Simulation summary

Compound & Symmetry & Method & Result & lab value \\
\hline
VMo6 & R-3m & PET-OMat-S (machine-learned potential) & elastic tensor component C$_{44}$ 120.6 GPa; ν (Hill average) 0.312; aggregate compressional wave velocity V$_{P}$ 6.287 km/s; shear sound speed (polycrystalline) 3.286 km/s; Debye temperature derived from elastic moduli 439.6 K & - \\
Ag2AlBO4 & I-4 & SevenNet-0 (machine-learned potential) & elastic tensor component C$_{44}$ 46.71 GPa; ν (Hill average) 0.379; aggregate compressional wave velocity V$_{P}$ 5.699 km/s; shear sound speed (polycrystalline) 2.517 km/s; Debye temperature derived from elastic moduli 377.2 K & - \\
IrCo$_{3}$GeSi$_{3}$ & R3 & PET-OMat-S (machine-learned potential) & elastic tensor component C$_{44}$ 84.57 GPa; ν (Hill average) 0.317; aggregate compressional wave velocity V$_{P}$ 5.867 km/s; shear sound speed (polycrystalline) 3.037 km/s; Debye temperature derived from elastic moduli 442.0 K & - \\
ZnCd$_{5}$Se$_{2}$Te$_{4}$ & P3m1 & PET-OMat-S (machine-learned potential) & elastic tensor component C$_{44}$ 12.91 GPa; ν (Hill average) 0.329; aggregate compressional wave velocity V$_{P}$ 3.262 km/s; shear sound speed (polycrystalline) 1.649 km/s; Debye temperature derived from elastic moduli 171.6 K & - \\
ScPd$_{2}$Si$_{2}$ & I4/mmm & SevenNet-l3i5 (machine-learned potential) & elastic tensor component C$_{44}$ 33.21 GPa; ν (Hill average) 0.402; aggregate compressional wave velocity V$_{P}$ 5.257 km/s; shear sound speed (polycrystalline) 2.133 km/s; Debye temperature derived from elastic moduli 282.9 K & - \\
TiMo$_{2}$Cr & P4/mmm & MACE-MPA-0 (machine-learned potential) & elastic tensor component C$_{44}$ 52.30 GPa; ν (Hill average) 0.357; aggregate compressional wave velocity V$_{P}$ 6.341 km/s; shear sound speed (polycrystalline) 2.990 km/s; Debye temperature derived from elastic moduli 410.0 K & - \\
Cd$_{6}$ZnTe$_{7}$ & R3m & Stillinger-Weber (force field) & elastic tensor component C$_{44}$ 17.44 GPa; ν (Hill average) 0.305; aggregate compressional wave velocity V$_{P}$ 3.482 km/s; shear sound speed (polycrystalline) 1.845 km/s; Debye temperature derived from elastic moduli 191.2 K & - \\
TiRu2Ge & P4/mmm & GAM & elastic tensor component C$_{44}$ 153.1 GPa; ν (Hill average) 0.233; aggregate compressional wave velocity V$_{P}$ 6.529 km/s; shear sound speed (polycrystalline) 3.850 km/s; Debye temperature derived from elastic moduli 529.0 K & TiRu2Ge (Fm-3m): Debye temperature 487 K (polycrystal, calorimetric, low-temperature heat capacity) \\
WIr5Al4 & P4/mmm & PET-OMAD-S (machine-learned potential) & elastic tensor component C$_{44}$ 155.4 GPa; ν (Hill average) 0.283; aggregate compressional wave velocity V$_{P}$ 5.208 km/s; shear sound speed (polycrystalline) 2.864 km/s; Debye temperature derived from elastic moduli 397.8 K & - \\
TaSi$_{2}$C$_{3}$ & P6$_{3}$mc & MACE-MPA-0 (machine-learned potential) & elastic tensor component C$_{44}$ 65.16 GPa; ν (Hill average) 0.294; aggregate compressional wave velocity V$_{P}$ 6.968 km/s; shear sound speed (polycrystalline) 3.763 km/s; Debye temperature derived from elastic moduli 548.6 K & - \\
Ca$_{2}$RhNiGe$_{2}$ & P$\bar{4}$m2 & PET-OMat-S (machine-learned potential) & elastic tensor component C$_{44}$ 37.10 GPa; ν (Hill average) 0.283; aggregate compressional wave velocity V$_{P}$ 4.276 km/s; shear sound speed (polycrystalline) 2.351 km/s; Debye temperature derived from elastic moduli 287.7 K & - \\
BaCaZn$_{2}$In$_{2}$ & P$\bar{3}$m1 & PET-OMat-S (machine-learned potential) & elastic tensor component C$_{44}$ 13.64 GPa; ν (Hill average) 0.255; aggregate compressional wave velocity V$_{P}$ 3.339 km/s; shear sound speed (polycrystalline) 1.916 km/s; Debye temperature derived from elastic moduli 208.4 K & - \\
La$_{5}$TiIn$_{2}$N$_{2}$ & I4/mmm & SevenNet-0 (machine-learned potential) & elastic tensor component C$_{44}$ 19.83 GPa; ν (Hill average) 0.344; aggregate compressional wave velocity V$_{P}$ 3.867 km/s; shear sound speed (polycrystalline) 1.886 km/s; Debye temperature derived from elastic moduli 216.7 K & - \\
YSc4InN6 & P3m1 & PET-OMAD-S (machine-learned potential) & elastic tensor component C$_{44}$ 115.2 GPa; ν (Hill average) 0.224; aggregate compressional wave velocity V$_{P}$ 8.165 km/s; shear sound speed (polycrystalline) 4.871 km/s; Debye temperature derived from elastic moduli 703.4 K & - \\
In$_{2}$Al$_{2}$AsBi$_{3}$ & P$\bar{4}$m2 & PET-OMAD-S (machine-learned potential) & elastic tensor component C$_{44}$ 25.61 GPa; ν (Hill average) 0.316; aggregate compressional wave velocity V$_{P}$ 3.241 km/s; shear sound speed (polycrystalline) 1.682 km/s; Debye temperature derived from elastic moduli 176.3 K & - \\
Sr$_{2}$MgTe$_{3}$ & P$\bar{3}$m1 & PET-OMat-S (machine-learned potential) & elastic tensor component C$_{44}$ 24.28 GPa; ν (Hill average) 0.270; aggregate compressional wave velocity V$_{P}$ 3.624 km/s; shear sound speed (polycrystalline) 2.036 km/s; Debye temperature derived from elastic moduli 208.2 K & - \\
LiSr$_{2}$CuO$_{4}$ & P4/mmm & PET-OMat-S+D3(BJ) (machine-learned potential) & elastic tensor component C$_{44}$ 52.02 GPa; ν (Hill average) 0.252; aggregate compressional wave velocity V$_{P}$ 6.029 km/s; shear sound speed (polycrystalline) 3.472 km/s; Debye temperature derived from elastic moduli 486.8 K & - \\
Hg$_{2}$STe & I$\bar{4}$2d & r²SCAN & elastic tensor component C$_{44}$ 22.05 GPa; ν (Hill average) 0.367; aggregate compressional wave velocity V$_{P}$ 2.962 km/s; shear sound speed (polycrystalline) 1.359 km/s; Debye temperature derived from elastic moduli 145.9 K & - \\
Ga$_{4}$Al$_{2}$P$_{3}$As$_{3}$ & P$\bar{4}$m2 & PET-OMat-S (machine-learned potential) & elastic tensor component C$_{44}$ 54.98 GPa; ν (Hill average) 0.241; empirically estimated Vickers hardness 6.513 GPa; aggregate compressional wave velocity V$_{P}$ 5.586 km/s; shear sound speed (polycrystalline) 3.264 km/s; Debye temperature derived from elastic moduli 383.2 K & - \\
CaMgGe & P4/nmm & PBEsol & elastic tensor component C$_{44}$ 35.15 GPa; ν (Hill average) 0.210; aggregate compressional wave velocity V$_{P}$ 5.380 km/s; shear sound speed (polycrystalline) 3.260 km/s; Debye temperature derived from elastic moduli 376.2 K & - \\
MgCdSnS$_{3}$ & P3m1 & PET-OMat-S (machine-learned potential) & elastic tensor component C$_{44}$ 29.94 GPa; ν (Hill average) 0.301; aggregate compressional wave velocity V$_{P}$ 4.752 km/s; shear sound speed (polycrystalline) 2.536 km/s; Debye temperature derived from elastic moduli 304.2 K & - \\
RbInO$_{2}$ & R$\bar{3}$m & SevenNet-0 (machine-learned potential) & elastic tensor component C$_{44}$ 28.73 GPa; ν (Hill average) 0.296; aggregate compressional wave velocity V$_{P}$ 4.740 km/s; shear sound speed (polycrystalline) 2.552 km/s; Debye temperature derived from elastic moduli 335.1 K & - \\
TlScTe$_{2}$ & R3m & LDA & elastic tensor component C$_{44}$ 26.16 GPa; ν (Hill average) 0.274; aggregate compressional wave velocity V$_{P}$ 3.202 km/s; shear sound speed (polycrystalline) 1.787 km/s; Debye temperature derived from elastic moduli 191.7 K & - \\
ScAu2Sb & I4/mmm & PET-MAD-S 1.6 (machine-learned potential) & elastic tensor component C$_{44}$ 16.18 GPa; ν (Hill average) 0.415; aggregate compressional wave velocity V$_{P}$ 3.358 km/s; shear sound speed (polycrystalline) 1.279 km/s; Debye temperature derived from elastic moduli 159.8 K & - \\